First-principles data

zinc blende CdTe [F-43m] by PET-MAD-S 1.6+D3(BJ) (machine-learned potential) → cell volume per atom 34.5 Å^3/atom [experiment: volume 34.01 Å³/atom (diffraction)]
Hf1 Mn1 O6 Sr2 [P4/mmm], ε_biax = +2.4% in the (001) plane by GGA-PBEsol (remark: not the ground state) → cell volume per atom 12.9 Å^3/atom
Al1 Ga1 N2 [R-3m] by GGA-PBEsol → cell volume per atom 8.9 Å^3/atom
Mg1 O4 Zn3 [P3m1], ε_biax = -1.2% in the (0001) plane by rigid-ion Morse (force field) → cell volume per atom 11.6 Å^3/atom